First-principles data

In experiments on FeTe (P4/nmm), the ordered moment is 2 μB (for Fe).
Q: What does PBE+U give for tetragonal FeTe in P4/nmm?
A: The spin contribution to the Fe magnetic moment is 3.39 μB.

Q: What does r2SCAN give for CsGdHgSe3 in Cmcm?
A: The cohesion energy is 3.57 eV/atom.

As measured, As2O5 (P212121) has a volume of 12.07 Å³/atom (diffraction).
Q: What does PET-OMATPES (a learned potential that was trained on r²SCAN), at its own relaxed structure and not DFT's give for As2O5 in P212121?
A: The average volume per atom is 12.3 A^3/atom.

In the lab, ZrPd3 (P63/mmc) shows a volume of 15.74 Å³/atom (diffraction).
Task: estimate the MACE-MPA-0 (a learned potential that was trained on PBE), at its own relaxed structure and not DFT's result for D024 ZrPd3 in P63/mmc.
Answer: average volume per atom 16.4 A^3/atom

Q: What does PBE+D3 give for monoclinic NdPO4 (remark: 4f levels left out)?
A: The theoretical bandgap is 5.76 eV.

Task: estimate the vdW-DF3-opt2 result for Pb2Nb2O3(SeO3)4 in C2/c, #15.
Answer: ΔH_f -1.58 eV/atom

As measured, Ca3Cr2Si3O12 (Ia-3d) has a C44 of 84 GPa (uvarovite, garnet, single crystal, 298 K).
Q: What does revTPSS give for uvarovite (Ca3Cr2Si3O12)?
A: The elastic constant C33 is 291 GPa, the elastic constant C44 is 79.0 GPa and the elastic constant C66 is 79.0 GPa.

In experiments on HfPtSn (F-43m), the volume is 20.94 Å³/atom (diffraction).
Task: estimate the r2SCAN result for half-Heusler HfPtSn.
Answer: average volume per atom 21.2 A^3/atom

Experiment gives CrF2 (P21/c) a = 3.505 Å (diffraction cell quoted from ICSD 31827, on the paper's own axes).
Task: estimate the r²SCAN+D4 result for CrF2 in P21/c.
Answer: unit-cell edge length a 3.565 Å, unit-cell parameter b 4.641 Å, lattice parameter c 5.496 Å and lattice angle β 121.92 degrees

Measurements on CdSb (Pbca) find a band gap of 0.49 eV (orthorhombic, indirect).
Task: estimate the G0W0 from r²SCAN result for CdSb in Pbca, #61 (on the r2SCAN+rVV10 structure).
Answer: theoretical bandgap 0.48 eV

Q: What does rVV10 give for ScCu2 in I4/mmm, #139?
A: The unit-cell edge length a is 3.321 Å and the lattice parameter c is 8.368 Å.

Task: estimate the optB86b-vdW result for AgCd2GaS4 in Pmn21.
Answer: ΔH_f -0.58 eV/atom

Q: What does HSEsol give for Cs2Ag2TiS4 in P4_2/mcm, #132?
A: The ΔH_f is -1.16 eV/atom.

When ZrNi (Cmcm) is measured, a = 3.262, b = 9.972, c = 4.103 Å (orthorhombic Cmcm, 300 K, powder XRD, on the paper's own axes).
Q: What does PBE give for CrB-type ZrNi?
A: The unit-cell edge length a is 3.301 Å, the unit-cell parameter b is 10.001 Å and the lattice parameter c is 4.075 Å.

When InN (F-43m) is measured, the highest zone-centre phonon is 457 cm⁻¹ (film, Raman scattering).
Q: What does vdW-DF-cx give for wurtzite InN in P6_3mc, #186 (remark: without LO-TO splitting)?
A: The highest phonon wavenumber at q = 0 (without LO–TO splitting) is 558 cm⁻¹.

In the lab, Ba2YbTaO6 (Fm-3m) shows a = 8.39 Å (diffraction).
Q: What does B3LYP give for cubic double perovskite Ba2YbTaO6?
A: The unit-cell edge length a is 8.475 Å.

Measurements on Rb2O (Fm-3m) find a formation enthalpy of -330 kJ/mol (antifluorite, 298 K).
Task: estimate the HSE06 result for antifluorite Rb2O.
Answer: ΔH_f -0.85 eV/atom

Q: What does HSE06+D3 give for alpha-Ti3SiC2?
A: The elastic constant C33 is 437 GPa, the elastic constant C44 is 199 GPa and the elastic constant C66 is 170 GPa.

In experiments on NbAu2 (P6/mmm), a = 4.61, c = 2.72 Å (diffraction).
Task: estimate the optB86b-vdW result for NbAu2 in P6/mmm, #191.
Answer: unit-cell edge length a 4.655 Å and lattice parameter c 2.745 Å

Measurements on Ti2CS (P63/mmc) find a bulk modulus of 191 GPa (powder, 298 K, high-pressure XRD).
Q: What does HSE06+D3 give for Ti2CS in P6_3/mmc, #194?
A: The compression modulus is 220 GPa.

Measurements on CuI (F-43m) find a refractive index of 2.313 (marshite, zincblende, at 656 nm).
Task: estimate the r²SCAN0 result for γ-CuI in F-43m (remark: of the electrons alone, at long wavelengths).
Answer: refractive index 2.17 and Δn 0.000

When YN (Fm-3m) is measured, the volume is 14.65 Å³/atom (diffraction).
Q: What does r²SCANh give for B1 YN?
A: The average volume per atom is 14.6 A^3/atom.

Q: What does rev-vdW-DF2 give for BaMnO3 in P6_3mc, #186 (remark: in its own antiferromagnetic order)?
A: The total magnetic moment per atom is 0.00 Bohr magnetons per atom.

Q: What does G0W0 from r²SCAN give for layered LiCoO2 in R-3m, #166 (on the r2SCAN+U structure)?
A: The theoretical bandgap is 2.95 eV.